Benchmark for LiBC (P63/mmc)

Lattice constant a: calculated: DFT-PBE 2.749 Å; DFT-PBEsol 2.74 Å; DFT-r2SCAN 2.74 Å | experiment: 2.75 Å (hexagonal layered, powder, laboratory X-ray diffraction); 2.75 Å (Rietveld refinement of powder diffraction); 2.751 Å (hexagonal layered, ordered B-C layers, 300 K, x-ray powder diffraction)
Highest zone-center phonon (calculated without LO-TO splitting): calculated: DFT-PBEsol 1181 cm⁻¹; DFT-PBE 1165 cm⁻¹; PET-MAD-S 1.6 (machine-learned potential) 1060 cm⁻¹; DFT-r2SCAN 1183 cm⁻¹ | experiment: 1172 cm⁻¹ (powder, 295 K, micro-Raman); 1174 cm⁻¹ (hexagonal layered, powder, 300 K, infrared reflectivity with oscillator fit); 1180 cm⁻¹ (hexagonal, ordered B-C layers, infrared reflectivity)
Lattice constant c: calculated: DFT-PBEsol 6.949 Å; DFT-r2SCAN 6.99 Å; DFT-PBE 7.023 Å | experiment: 7.054 Å (Rietveld refinement of powder diffraction); 7.05 Å (hexagonal layered, powder, laboratory X-ray diffraction); 7.058 Å (hexagonal layered, ordered B-C layers, x-ray diffraction)